Relaxed structures from a DFT study of Br on S's site in HfS2 (P-3m1)

They can include metastable forms and reference structures, such as a clean host or a free molecule. Learned potentials proposed many of the starting structures, and made any amorphous part.

A periodic cell (BrHf18S35, charge +1), relaxed in r2SCAN+rVV10:
54
Lattice="10.8913 0 0 5.4457 9.4321 0 0 0 11.7602" pbc="T T T"
Hf 5.453 3.135 0.041
Hf 7.276 6.302 0.042
Hf 14.517 6.301 0.043
S 3.614 2.106 1.411
S 7.293 2.098 1.406
S 5.45 5.243 1.443
S 9.08 5.223 1.409
S 12.708 5.222 1.411
S 7.247 8.403 1.409
S 10.895 8.392 1.415
S 14.539 8.416 1.404
Br 10.895 2.1 1.609
S 1.824 1.05 4.466
S 5.451 1.048 4.458
S 9.079 1.05 4.465
S 3.633 4.192 4.454
S 7.269 4.194 4.456
S 10.896 4.197 4.463
S 5.45 7.343 4.455
S 9.083 7.34 4.456
S 12.71 7.341 4.455
Hf 0.004 0 5.897
Hf 3.637 0.002 5.891
Hf 7.261 -0.001 5.891
Hf 1.821 3.149 5.895
Hf 5.45 3.147 5.881
Hf 9.078 3.145 5.895
Hf 3.635 6.29 5.879
Hf 7.267 6.292 5.881
Hf 10.896 6.293 5.888
S 3.638 2.099 7.318
S 7.262 2.099 7.319
S 10.896 2.099 7.32
S 5.449 5.243 7.311
S 9.079 5.246 7.317
S 12.712 5.246 7.317
S 7.268 8.384 7.319
S 10.897 8.386 7.321
S 14.526 8.381 7.318
S 1.796 1.071 10.331
S 5.444 1.071 10.321
S 9.1 1.064 10.324
S 3.682 4.224 10.299
S 7.221 4.222 10.301
S 10.9 4.169 10.337
S 5.448 7.292 10.303
S 9.071 7.336 10.325
S 12.722 7.327 10.323
Hf 1.928 3.209 11.645
Hf 8.984 3.207 11.65
Hf 5.45 9.328 11.648
Hf 3.643 0 11.738
Hf 7.252 0 11.723
Hf 10.896 6.309 11.743

A periodic cell (BrHf18S35, atomic moments summing to 0.6 μB), relaxed in r2SCAN+rVV10:
54
Lattice="10.8913 0 0 5.4457 9.4321 0 0 0 11.7602" pbc="T T T"
Hf 5.456 3.141 0.035
Hf 7.266 6.296 0.026
Hf 14.523 6.301 0.036
S 3.616 2.103 1.41
S 7.293 2.098 1.416
S 9.069 5.22 1.415
S 12.71 5.226 1.414
S 7.237 8.393 1.411
S 10.893 8.384 1.415
S 14.545 8.407 1.415
S 5.452 5.24 1.451
Br 10.891 2.098 1.597
S 5.451 1.048 4.458
S 1.822 1.051 4.468
S 9.081 1.053 4.468
S 3.633 4.192 4.457
S 7.27 4.195 4.456
S 10.898 4.196 4.467
S 5.451 7.345 4.457
S 9.085 7.341 4.459
S 12.71 7.341 4.458
Hf 0.004 0 5.898
Hf 3.636 0.002 5.892
Hf 7.264 0.001 5.892
Hf 1.822 3.149 5.898
Hf 5.453 3.148 5.882
Hf 9.077 3.149 5.897
Hf 3.637 6.29 5.882
Hf 7.266 6.291 5.881
Hf 10.896 6.291 5.891
S 3.64 2.1 7.319
S 7.263 2.099 7.319
S 10.894 2.099 7.322
S 5.451 5.241 7.311
S 9.078 5.246 7.32
S 12.713 5.248 7.318
S 7.266 8.383 7.319
S 10.896 8.387 7.319
S 14.525 8.382 7.319
S 1.804 1.075 10.342
S 5.451 1.069 10.315
S 9.093 1.066 10.319
S 3.682 4.229 10.282
S 7.218 4.227 10.28
S 10.902 4.176 10.342
S 5.446 7.293 10.28
S 9.079 7.34 10.326
S 12.723 7.335 10.317
Hf 5.442 9.319 11.642
Hf 1.939 3.219 11.662
Hf 8.97 3.207 11.65
Hf 10.894 6.297 11.74
Hf 9.086 9.43 11.739
Hf 12.702 9.43 11.733

A periodic cell (BrHf36S71, atomic moments summing to 0.6 μB), relaxed in r2SCAN+rVV10:
108
Lattice="10.8913 -6.2881 -5.8801 0 12.5762 -5.8801 10.8913 6.2881 5.8801" pbc="T T T"
S 10.891 -2.118 -7.318
S 9.07 1.053 -7.321
S 12.712 1.053 -7.321
S 7.26 4.198 -7.313
S 10.89 4.205 -7.318
S 14.52 4.198 -7.313
S 5.447 7.337 -7.313
S 9.074 7.338 -7.302
S 12.707 7.338 -7.302
S 16.333 7.337 -7.313
S 3.63 10.479 -7.322
S 7.269 10.477 -7.318
S 10.89 10.484 -7.303
S 14.512 10.478 -7.318
S 18.151 10.477 -7.322
Hf 7.24 0.039 -5.872
Hf 10.891 0.005 -5.901
Hf 14.541 0.04 -5.871
Hf 9.081 3.151 -5.888
Hf 12.699 3.152 -5.888
Hf 7.261 6.289 -5.873
Hf 10.89 6.291 -5.865
Hf 14.52 6.289 -5.873
Hf 1.841 9.397 -5.873
Hf 5.454 9.435 -5.889
Hf 9.077 9.432 -5.865
Hf 12.704 9.433 -5.865
Hf 16.326 9.434 -5.889
Hf 19.939 9.396 -5.872
Hf 10.89 12.577 -5.874
S 9.067 -1.068 -4.481
S 12.715 -1.07 -4.481
S 10.89 2.082 -4.455
S 1.792 11.529 -4.481
S 5.434 11.531 -4.454
S 16.347 11.531 -4.454
S 19.989 11.529 -4.483
S 7.26 2.102 -4.445
S 14.521 2.104 -4.444
S 5.442 5.237 -4.444
S 9.075 5.232 -4.442
S 12.705 5.233 -4.441
S 16.339 5.237 -4.443
S 3.637 8.378 -4.445
S 7.254 8.386 -4.442
S 10.891 8.382 -4.433
S 14.526 8.385 -4.442
S 18.144 8.378 -4.445
S 9.071 11.528 -4.441
S 12.71 11.529 -4.441
Br 10.89 -4.195 -4.28
S 3.676 4.222 -1.472
S 18.104 4.221 -1.473
S 10.89 16.716 -1.477
S 9.077 1.049 -1.434
S 12.704 1.049 -1.434
S 1.794 1.064 -1.437
S 5.45 1.054 -1.441
S 16.331 1.055 -1.442
S 19.987 1.064 -1.437
S 7.266 4.199 -1.44
S 10.891 4.197 -1.444
S 14.515 4.199 -1.441
S 5.451 7.343 -1.439
S 9.077 7.339 -1.441
S 12.703 7.339 -1.441
S 16.33 7.343 -1.439
S 7.262 10.48 -1.442
S 10.89 10.479 -1.441
S 14.518 10.48 -1.442
S 9.075 13.618 -1.439
S 12.706 13.619 -1.439
Hf 1.927 3.208 -0.111
Hf 19.854 3.209 -0.112
Hf 10.891 18.734 -0.118
Hf 3.636 -0.002 -0.018
Hf 7.264 -0.008 -0.007
Hf 14.517 -0.007 -0.007
Hf 18.144 -0.003 -0.02
Hf 5.492 3.139 0.009
Hf 9.087 3.147 -0.007
Hf 12.695 3.146 -0.007
Hf 16.289 3.139 0.009
Hf 7.272 6.292 0.001
Hf 10.89 6.289 -0.006
Hf 14.509 6.293 0
Hf 5.453 9.441 -0.006
Hf 9.079 9.427 -0.004
Hf 12.701 9.428 -0.005
Hf 16.328 9.44 -0.007
Hf 7.256 12.564 -0.006
Hf 10.891 12.562 0.001
Hf 14.524 12.564 -0.006
S 3.616 2.112 1.4
S 7.269 2.087 1.437
S 10.89 2.096 1.436
S 14.512 2.088 1.437
S 18.164 2.11 1.4
S 5.451 5.24 1.43
S 9.079 5.238 1.433
S 12.701 5.238 1.432
S 16.33 5.24 1.429
S 7.262 8.384 1.432
S 10.89 8.38 1.431
S 14.518 8.385 1.432
S 9.074 11.522 1.432
S 12.707 11.521 1.432
S 10.891 14.664 1.426

A periodic cell (BrHf36S71, charge +1), relaxed in r2SCAN+rVV10:
108
Lattice="10.8913 -6.2881 -5.8801 0 12.5762 -5.8801 10.8913 6.2881 5.8801" pbc="T T T"
S 10.892 -2.122 -7.318
S 9.07 1.051 -7.322
S 12.712 1.051 -7.321
S 7.261 4.197 -7.317
S 10.891 4.202 -7.318
S 14.522 4.197 -7.316
S 5.449 7.335 -7.317
S 9.077 7.337 -7.302
S 12.706 7.337 -7.302
S 16.334 7.335 -7.317
S 3.63 10.475 -7.322
S 7.268 10.477 -7.318
S 10.891 10.48 -7.302
S 14.514 10.477 -7.318
S 18.153 10.475 -7.322
Hf 7.242 0.043 -5.871
Hf 10.891 0.01 -5.901
Hf 14.54 0.043 -5.87
Hf 9.081 3.153 -5.89
Hf 12.702 3.153 -5.89
Hf 7.261 6.289 -5.877
Hf 10.891 6.29 -5.864
Hf 14.521 6.289 -5.877
Hf 1.843 9.395 -5.872
Hf 5.455 9.433 -5.891
Hf 9.077 9.432 -5.864
Hf 12.706 9.432 -5.865
Hf 16.328 9.433 -5.891
Hf 19.941 9.396 -5.872
Hf 10.891 12.576 -5.877
S 9.07 -1.066 -4.482
S 12.713 -1.066 -4.482
S 10.892 2.085 -4.457
S 1.795 11.532 -4.483
S 5.436 11.534 -4.457
S 16.346 11.534 -4.458
S 19.988 11.533 -4.483
S 7.262 2.105 -4.445
S 14.521 2.105 -4.445
S 5.444 5.24 -4.447
S 9.074 5.235 -4.443
S 12.709 5.235 -4.442
S 16.339 5.24 -4.447
S 3.638 8.382 -4.445
S 7.255 8.387 -4.443
S 10.891 8.385 -4.434
S 14.528 8.386 -4.443
S 18.146 8.382 -4.446
S 9.072 11.533 -4.443
S 12.711 11.534 -4.443
Br 10.891 -4.192 -4.291
S 3.679 4.221 -1.476
S 18.104 4.221 -1.477
S 10.892 16.713 -1.477
S 9.079 1.047 -1.436
S 12.703 1.047 -1.437
S 1.793 1.062 -1.438
S 5.451 1.053 -1.442
S 16.332 1.053 -1.442
S 19.99 1.062 -1.438
S 7.266 4.195 -1.439
S 10.891 4.194 -1.443
S 14.516 4.195 -1.439
S 5.451 7.34 -1.439
S 9.077 7.337 -1.441
S 12.706 7.337 -1.441
S 16.332 7.341 -1.439
S 7.262 10.481 -1.443
S 10.892 10.481 -1.441
S 14.521 10.481 -1.443
S 9.075 13.618 -1.44
S 12.707 13.618 -1.44
Hf 1.933 3.213 -0.12
Hf 19.85 3.213 -0.119
Hf 10.891 18.728 -0.12
Hf 3.639 -0.004 -0.021
Hf 7.266 -0.007 -0.01
Hf 14.517 -0.007 -0.01
Hf 18.144 -0.004 -0.021
Hf 5.492 3.14 0.01
Hf 9.087 3.146 -0.008
Hf 12.696 3.146 -0.008
Hf 16.291 3.14 0.009
Hf 7.271 6.294 0.001
Hf 10.892 6.293 -0.007
Hf 14.512 6.294 0
Hf 5.452 9.442 -0.008
Hf 9.08 9.431 -0.007
Hf 12.703 9.431 -0.007
Hf 16.331 9.442 -0.008
Hf 7.256 12.567 -0.008
Hf 10.891 12.566 0.001
Hf 14.526 12.567 -0.008
S 3.617 2.112 1.398
S 7.267 2.092 1.435
S 10.891 2.099 1.433
S 14.516 2.092 1.435
S 18.165 2.112 1.398
S 5.45 5.243 1.428
S 9.081 5.241 1.43
S 12.703 5.241 1.43
S 16.333 5.243 1.428
S 7.263 8.389 1.429
S 10.892 8.385 1.428
S 14.52 8.389 1.429
S 9.074 11.526 1.43
S 12.709 11.526 1.43
S 10.891 14.669 1.428

A periodic cell (BrHf18S35, charge +1), relaxed in HSE06 with forces of up to 0.10 eV/Å left:
54
Lattice="10.8913 0 0 5.4457 9.4321 0 0 0 11.7602" pbc="T T T"
Hf 5.454 3.133 0.044
Hf 7.279 6.303 0.045
Hf 14.513 6.307 0.047
S 3.606 2.107 1.413
S 7.297 2.101 1.414
S 5.449 5.246 1.445
S 9.083 5.216 1.415
S 12.706 5.22 1.418
S 7.242 8.409 1.413
S 10.903 8.391 1.412
S 14.543 8.416 1.417
Br 10.892 2.098 1.601
S 5.451 1.049 4.45
S 7.268 4.191 4.45
S 1.821 1.048 4.458
S 9.08 1.051 4.46
S 3.632 4.193 4.45
S 10.897 4.195 4.459
S 5.452 7.344 4.45
S 9.082 7.342 4.451
S 12.709 7.341 4.451
Hf 0.004 0 5.896
Hf 3.637 0.005 5.889
Hf 7.261 0.001 5.89
Hf 1.823 3.146 5.894
Hf 5.45 3.146 5.88
Hf 9.077 3.147 5.895
Hf 3.637 6.292 5.879
Hf 7.267 6.289 5.88
Hf 10.895 6.292 5.888
S 3.639 2.1 7.324
S 7.262 2.099 7.322
S 10.896 2.099 7.324
S 5.45 5.241 7.313
S 9.079 5.246 7.322
S 12.713 5.245 7.319
S 7.268 8.383 7.321
S 10.896 8.386 7.323
S 14.525 8.384 7.321
S 1.794 1.069 10.328
S 5.45 1.065 10.323
S 9.104 1.069 10.312
S 3.679 4.226 10.303
S 7.223 4.221 10.302
S 10.894 4.167 10.326
S 5.449 7.293 10.303
S 9.074 7.334 10.324
S 12.718 7.332 10.323
Hf 1.919 3.211 11.645
Hf 8.985 3.202 11.648
Hf 5.444 9.33 11.648
Hf 7.266 0.003 11.726
Hf 10.896 6.301 11.742
Hf 9.088 9.431 11.738

A periodic cell (BrHf18S35, net moment 1 μB), relaxed in HSE06:
54
Lattice="10.8913 0 0 5.4457 9.4321 0 0 0 11.7602" pbc="T T T"
Hf 5.454 3.138 0.035
Hf 7.271 6.295 0.028
Hf 14.522 6.298 0.037
S 3.613 2.097 1.419
S 7.293 2.099 1.425
S 9.076 5.215 1.426
S 12.704 5.219 1.42
S 7.239 8.397 1.418
S 10.894 8.383 1.419
S 14.548 8.409 1.418
S 5.455 5.238 1.455
Br 10.892 2.098 1.6
S 12.712 7.342 4.45
S 1.825 1.05 4.464
S 5.451 1.05 4.451
S 9.078 1.048 4.465
S 3.63 4.193 4.453
S 7.27 4.192 4.457
S 10.899 4.199 4.465
S 5.449 7.347 4.455
S 9.083 7.342 4.453
Hf 0.005 0.002 5.898
Hf 3.642 0.002 5.891
Hf 1.824 3.147 5.899
Hf 5.447 3.145 5.881
Hf 9.081 3.145 5.898
Hf 3.634 6.29 5.88
Hf 7.266 6.293 5.88
Hf 10.899 6.299 5.889
Hf 12.704 9.431 5.889
S 3.638 2.097 7.323
S 7.261 2.097 7.318
S 10.899 2.099 7.326
S 5.45 5.242 7.31
S 9.082 5.247 7.317
S 12.712 5.247 7.32
S 7.27 8.386 7.32
S 10.896 8.388 7.327
S 14.524 8.384 7.317
S 1.807 1.074 10.333
S 5.448 1.065 10.308
S 9.094 1.068 10.313
S 3.676 4.229 10.279
S 7.221 4.228 10.278
S 10.902 4.178 10.334
S 5.448 7.298 10.278
S 9.08 7.346 10.323
S 12.718 7.34 10.318
Hf 5.445 9.324 11.642
Hf 3.64 0 11.741
Hf 7.255 0.005 11.737
Hf 1.937 3.212 11.666
Hf 8.97 3.204 11.655
Hf 10.891 6.294 11.741

A periodic cell (BrHf18S35, charge +1), relaxed in DD-RSH-CAM:
54
Lattice="10.8913 0 0 5.4457 9.4321 0 0 0 11.7602" pbc="T T T"
Hf 5.453 3.135 0.041
Hf 7.276 6.302 0.042
Hf 14.517 6.301 0.043
S 3.614 2.106 1.419
S 7.293 2.098 1.415
S 9.08 5.223 1.418
S 12.708 5.222 1.42
S 7.247 8.403 1.417
S 10.895 8.392 1.423
S 14.539 8.416 1.413
S 5.45 5.243 1.451
Br 10.896 2.1 1.617
S 5.451 1.048 4.449
S 3.632 4.192 4.446
S 7.269 4.194 4.448
S 5.45 7.343 4.447
S 9.082 7.34 4.447
S 12.71 7.341 4.447
S 1.823 1.049 4.457
S 9.079 1.05 4.457
S 10.896 4.197 4.455
Hf 0.004 0 5.897
Hf 3.637 0.002 5.891
Hf 7.261 -0.001 5.891
Hf 1.821 3.149 5.895
Hf 5.45 3.147 5.881
Hf 9.078 3.145 5.895
Hf 3.635 6.29 5.879
Hf 7.267 6.292 5.881
Hf 10.896 6.293 5.888
S 3.638 2.099 7.326
S 7.263 2.099 7.327
S 10.897 2.1 7.328
S 5.449 5.243 7.32
S 9.08 5.246 7.325
S 12.713 5.246 7.325
S 7.268 8.384 7.328
S 10.897 8.386 7.33
S 14.526 8.382 7.327
S 1.796 1.07 10.323
S 5.444 1.071 10.312
S 9.1 1.064 10.315
S 3.682 4.224 10.291
S 7.22 4.222 10.293
S 10.9 4.169 10.329
S 5.448 7.292 10.295
S 9.071 7.336 10.317
S 12.722 7.327 10.315
Hf 1.928 3.209 11.645
Hf 8.984 3.207 11.65
Hf 5.45 9.328 11.648
Hf 3.643 0 11.738
Hf 7.252 0 11.723
Hf 10.896 6.309 11.743

A periodic cell (BrHf18S35, net moment 1 μB), relaxed in DD-RSH-CAM:
54
Lattice="10.8913 0 0 5.4457 9.4321 0 0 0 11.7602" pbc="T T T"
Hf 5.456 3.141 0.035
Hf 7.266 6.296 0.026
Hf 14.523 6.301 0.036
S 3.616 2.103 1.419
S 7.293 2.098 1.425
S 9.069 5.221 1.423
S 12.71 5.226 1.423
S 7.238 8.393 1.419
S 10.893 8.385 1.423
S 14.545 8.408 1.424
S 5.452 5.24 1.459
Br 10.892 2.098 1.605
S 5.451 1.048 4.45
S 3.633 4.192 4.449
S 7.269 4.195 4.448
S 5.451 7.345 4.449
S 12.71 7.34 4.449
S 1.822 1.051 4.46
S 9.08 1.053 4.46
S 10.897 4.195 4.458
S 9.085 7.341 4.45
Hf 0.004 0 5.898
Hf 3.636 0.003 5.892
Hf 7.264 0.001 5.892
Hf 1.822 3.149 5.898
Hf 5.452 3.148 5.882
Hf 9.077 3.149 5.897
Hf 3.637 6.29 5.881
Hf 7.266 6.291 5.881
Hf 10.896 6.291 5.891
S 3.64 2.101 7.327
S 7.263 2.099 7.328
S 10.895 2.099 7.33
S 5.452 5.242 7.319
S 9.078 5.246 7.328
S 12.713 5.248 7.326
S 7.267 8.383 7.327
S 10.897 8.387 7.328
S 14.526 8.382 7.328
S 1.804 1.075 10.334
S 5.451 1.069 10.307
S 9.093 1.066 10.31
S 3.682 4.229 10.274
S 7.218 4.227 10.272
S 10.902 4.175 10.334
S 5.446 7.293 10.272
S 9.079 7.34 10.318
S 12.723 7.334 10.309
Hf 5.442 9.319 11.642
Hf 1.939 3.218 11.662
Hf 8.97 3.207 11.65
Hf 10.894 6.298 11.74
Hf 9.086 9.43 11.739
Hf 12.702 9.431 11.733
